compound & symmetry & system & theory & static dielectric constant & measured \\
\hline
ordered Sc0.25In0.25Al0.5N & P3m1, no. 156 & at 3 GPa & PBEsol & 11.1 & - \\
AlLiNa2H6 & Fm-3m, no. 225 & +1% strain applied along the [110] axis & PBEsol & 12.0 & - \\
wurtzite aluminium nitride & P6_3mc, no. 186 & at 9 GPa & PBE & 8.4 & AlN (P63mc) at ambient pressure: static permittivity 8.8 (298 K) \\
titania-II & - & +0.8% strain applied along the [001] axis & PBEsol & 70.6 & unstrained TiO2 (rutile, P42/mnm): static permittivity 100 (298 K) \\
zinc-blende ZnS & - & at 6 GPa & PBE & 8.5 & ZnS (F-43m) at ambient pressure: static permittivity 8.9 (300 K, oscillator fit to infrared reflectivity) \\
wurtzite GaN & P63mc & +3% biaxial strain in the (0001) plane, other dimensions held & PBEsol & 11.6 & unstrained GaN (P63mc): static permittivity 9 (300 K) \\
ordered CsI0.5Br0.5 & Fm-3m, no. 225 & ε_biax = +1.6% in the (001) plane & PBEsol & 9.5 & - \\
magnesium metagermanate & R32, no. 155 & at 4 GPa & PBE & 11.5 & MgGeO3 (Pbca) at ambient pressure: static permittivity 6.8 (polycrystal, microwave dielectric measurement) \\
B1 barium sulphide & - & -1% strain applied along the [001] axis & PBEsol & 14.4 & unstrained BaS (Fm-3m): static permittivity 11.3 \\
tetragonal barium dioxide & - & +2% strain applied along the [100] axis & PBEsol & 16.8 & unstrained BaO2 (C11, I4/mmm): static permittivity 10.7 (at 2 MHz) \\
zinc-blende aluminium phosphide & F-43m, no. 216 & - & LDA & 10.5 & static permittivity 9.8 (zincblende) \\
ordered In0.5Al0.5P & P-4m2, no. 115 & uniaxial strain ∥ [001]: +2.4%, transverse dimensions constant & PBEsol & 12.4 & - \\
Zr2N2S & P6_3/mmc, no. 194 & strained +1.5% in shear between [1-100] and [11-20] & LDA & 21.8 & - \\
boron monophosphide & P6_3mc, no. 186 & same cell size and shape as BAs & PBEsol & 9.4 & unstrained BP (cubic, F-43m): static permittivity 11 (298 K) \\
Ca2SrF6 & P-3m1, no. 164 & - & PBEsol & 8.2 & - \\
lanthanum scandium oxide & P3m1, no. 156 & - & PBEsol & 23.7 & LaScO3 (Pnma): static permittivity 30 (298 K) \\